Computed values

According to GGA-PBE, BaPbSn2O6 (I-42m) (+3% biaxial strain in the (001) plane) has a lattice constant a of 6.021 Å, a length of lattice vector c of 8.235 Å, a volumetric mass density of 7.542 g/cm3, an average nearest-neighbor distance of 2.236 Å, a smallest first-neighbour distance of oxygen of 2.059 Å and a first-shell O bond distance (max.) of 2.150 Å.
At the GGA-PBE level, Ru5GeSi2 (P2/m, monoclinic) (-1% biaxial strain in the (100) plane) shows a lattice constant a of 5.389 Å, a length of lattice vector b of 4.031 Å, a length of lattice vector c of 9.828 Å, a volumetric mass density of 9.866 g/cm3, an average nearest-neighbor distance of 2.439 Å and a smallest first-neighbour distance of ruthenium of 2.361 Å.
At the GGA-PBEsol level, Ni7CoSiGe7 (Cm, monoclinic) (+2.25% biaxial strain in the (100) plane) shows a lattice constant a of 10.34 Å, a length of lattice vector b of 6.921 Å, a length of lattice vector c of 5.887 Å, a volumetric mass density of 7.935 g/cm3, an average nearest-neighbor distance of 2.322 Å and a smallest first-neighbour distance of nickel of 2.266 Å.
Measurements on ZnWO4 (P2/c) find a = 4.693, b = 5.721, c = 4.928 Å (diffraction, on the paper's own axes) and a density of 7.8 g/cm³ (experimental density). At the GGA-PBE level, ZnWO4 (P2/c) shows a lattice constant a of 4.739 Å, a length of lattice vector b of 5.819 Å, a length of lattice vector c of 4.978 Å, a volumetric mass density of 7.579 g/cm3, an average nearest-neighbor distance of 1.893 Å and a lattice angle β of the conventional cell of 90.88 °.
As measured, YPtBi (F-43m) has a = 6.652 Å (single crystal, 250 K, single-crystal X-ray diffraction). According to GGA-PBE, half-Heusler yttrium platinum bismuthide has a lattice constant a of 6.745 Å, a volumetric mass density of 10.67 g/cm3 and an average nearest-neighbor distance of 2.921 Å.
According to GGA-PBEsol, MoHfN2 (P-6m2, hexagonal) has a lattice constant a of 2.929 Å, a length of lattice vector c of 5.765 Å, a volumetric mass density of 11.73 g/cm3, an average nearest-neighbor distance of 2.189 Å, a smallest first-neighbour distance of molybdenum of 2.156 Å and a first-shell Mo bond distance (max.) of 2.156 Å.
At the r2SCAN meta-GGA level, ordered Si0.5Ge2.5P4 (Pm, monoclinic) (at 2 GPa) shows a lattice constant a of 9.720 Å, a length of lattice vector b of 3.717 Å, a length of lattice vector c of 9.778 Å, a volumetric mass density of 3.437 g/cm3, an average nearest-neighbor distance of 2.280 Å and a smallest first-neighbour distance of silicon of 2.192 Å.
At the PBE+U level, SrCrAlO4 (C2) shows a lattice constant a of 8.830 Å, a length of lattice vector b of 5.509 Å, a length of lattice vector c of 8.734 Å and a lattice angle β of the conventional cell of 93.60 °.
According to GGA-PBEsol, Ga3InAl2As6 (P31m, trigonal) has a lattice constant a of 6.998 Å, a length of lattice vector c of 6.661 Å, a volumetric mass density of 4.864 g/cm3, an average nearest-neighbor distance of 2.463 Å, a smallest first-neighbour distance of arsenic of 2.433 Å and a first-shell As bond distance (max.) of 2.626 Å.
According to GGA-PBEsol, RhMn3N (Pm-3m, cubic) (remark: doubtful) has a lattice constant a of 3.706 Å, a volumetric mass density of 9.192 g/cm3, an average nearest-neighbor distance of 2.006 Å, a smallest first-neighbour distance of manganese of 1.853 Å and a first-shell Mn bond distance (max.) of 1.853 Å.
As measured, unstrained GeBi2Te4 (trigonal, R-3m) has a density of 7.512 g/cm³ (X-ray density). At the rVV10 level, GeBi2Te4 (R3m, rhombohedral) (-1.5% biaxial strain in the (0001) plane) shows a lattice constant a of 4.357 Å, a length of lattice vector c of 43.02 Å, a volumetric mass density of 7.052 g/cm3, an average nearest-neighbor distance of 3.061 Å, a smallest first-neighbour distance of germanium of 2.886 Å and a first-shell Ge bond distance (max.) of 2.886 Å.
According to GGA-PBEsol, AlMn3Mg2Se8 (R-3m, rhombohedral) has a lattice constant a of 7.562 Å, a length of lattice vector c of 18.56 Å, a volumetric mass density of 4.727 g/cm3 and an average nearest-neighbor distance of 2.543 Å.
As measured, Al2O3 (C2/m) has a = 11.86, c = 5.63 Å (powder, X-ray diffraction, on the paper's own axes). As measured, Al2O3 (θ, C2/m) at ambient pressure has a density of 3600 kg/m³ (approximate value). According to GGA-PBEsol, theta-alumina (at 10 GPa) has a lattice constant a of 11.56 Å, a length of lattice vector b of 2.889 Å, a length of lattice vector c of 5.606 Å, a volumetric mass density of 3.733 g/cm3, an average nearest-neighbor distance of 1.776 Å and a smallest first-neighbour distance of oxygen of 1.752 Å.
At the GGA-PBE level, PbSrP (P-6m2, hexagonal) (at 4 GPa) shows a lattice constant a of 4.787 Å, a length of lattice vector c of 4.121 Å, a volumetric mass density of 6.616 g/cm3, an average nearest-neighbor distance of 2.991 Å, a smallest first-neighbour distance of phosphorus of 2.764 Å and a first-shell P bond distance (max.) of 2.764 Å.
As measured, unstrained CuCaP (P63/mmc) has a = 4.06, c = 7.811 Å (powder XRD). According to r2SCAN meta-GGA, CuCaP (P63/mmc, hexagonal) (-1.5% biaxial strain in the (0001) plane) has a lattice constant a of 3.954 Å, a length of lattice vector c of 7.990 Å, a volumetric mass density of 4.133 g/cm3, an average nearest-neighbor distance of 2.533 Å, a smallest first-neighbour distance of copper of 2.283 Å and a first-shell Cu bond distance (max.) of 2.283 Å.
According to r2SCAN meta-GGA, ordered Si0.5Ge0.25Sn0.25 (P3m1, trigonal) (+2.4% biaxial strain in the (11-20) plane) has a lattice constant a of 4.092 Å, a length of lattice vector c of 13.88 Å, a volumetric mass density of 4.168 g/cm3, an average nearest-neighbor distance of 2.494 Å, a smallest first-neighbour distance of tin of 2.620 Å and a first-shell Sn bond distance (max.) of 2.739 Å.
At the GGA-PBE level, ordered In0.5Al0.5N (Pmn21, orthorhombic) (+1.5% biaxial strain in the (001) plane) shows a lattice constant a of 3.373 Å, a length of lattice vector b of 5.988 Å, a length of lattice vector c of 5.280 Å, a volumetric mass density of 5.289 g/cm3, an average nearest-neighbor distance of 1.975 Å and a smallest first-neighbour distance of indium of 2.159 Å.
In experiments on unstrained PdTe2 (Cd(OH)2 (C6) type, P-3m1), the density is 8.33 g/cm³ (single crystal, pycnometry). In experiments on unstrained PdTe2 (merenskyite, P-3m1), a = 4.037, c = 5.132 Å. At the GGA-PBEsol level, PdTe2 (P-3m1) (+0.8% biaxial strain in the (0001) plane) shows a lattice constant a of 4.072 Å, a length of lattice vector c of 5.018 Å, a volumetric mass density of 8.332 g/cm3, an average nearest-neighbor distance of 2.704 Å, a smallest first-neighbour distance of tellurium of 2.704 Å and a first-shell Te bond distance (max.) of 2.704 Å.
At the GGA-PBEsol level, NbTaO5 (P2/m, monoclinic) (-0.5% biaxial strain in the (100) plane) shows a lattice constant a of 5.679 Å, a length of lattice vector b of 3.541 Å, a length of lattice vector c of 11.92 Å, a volumetric mass density of 4.901 g/cm3, an average nearest-neighbor distance of 1.856 Å and a smallest first-neighbour distance of tantalum of 1.817 Å.
According to GGA-PBEsol, Ti4C3 (R3m) has a lattice constant a of 3.062 Å, a length of lattice vector c of 29.22 Å, a volumetric mass density of 4.775 g/cm3, an average nearest-neighbor distance of 2.082 Å, a smallest first-neighbour distance of carbon of 2.048 Å and a first-shell C bond distance (max.) of 2.218 Å.
When unstrained Cr5B3 (tetragonal, I4/mcm) is measured, a = 5.473 Å. At the GGA-PBE level, Cr5B3 (I4/mcm) (-2.4% uniaxial strain along [001]) shows a lattice constant a of 5.466 Å, a length of lattice vector c of 9.701 Å, a volumetric mass density of 6.700 g/cm3, an average nearest-neighbor distance of 2.084 Å, a smallest first-neighbour distance of chromium of 2.143 Å and a first-shell Cr bond distance (max.) of 2.474 Å.
In experiments on unstrained Tl2CO3 (monoclinic, C2/m), the density is 7.164 g/cm³. According to r2SCAN meta-GGA, Tl2CO3 (thallium carbonate) (C2/m, monoclinic) (+1.5% biaxial strain in the (010) plane) has a lattice constant a of 11.19 Å, a length of lattice vector b of 5.465 Å, a length of lattice vector c of 7.023 Å, a volumetric mass density of 7.364 g/cm3, an average nearest-neighbor distance of 1.778 Å and a smallest first-neighbour distance of carbon of 1.294 Å.
In experiments on NbS2 (P-3m1), a = 3.42, c = 5.938 Å (film, 293 K, synchrotron powder XRD). In experiments on NbS2 (phase not stated), the density is 4.4 g/cm³. At the PBE+D3(BJ) level, NbS2 (P-3m1) shows a lattice constant a of 3.317 Å, a length of lattice vector c of 5.727 Å, a volumetric mass density of 4.777 g/cm3 and an average nearest-neighbor distance of 2.467 Å.
Experiment gives BiTe (P-3m1) a = 6.47 Å (298 K) and a density of 8.16 g/cm³ (tsumoite, measured specific gravity). At the PBE+D3(BJ) level, BiTe (P-3m1) shows a lattice constant a of 4.427 Å, a length of lattice vector c of 23.80 Å, a volumetric mass density of 8.301 g/cm3, an average nearest-neighbor distance of 3.103 Å and a minimum distance from Bi to any other atom of 3.062 Å.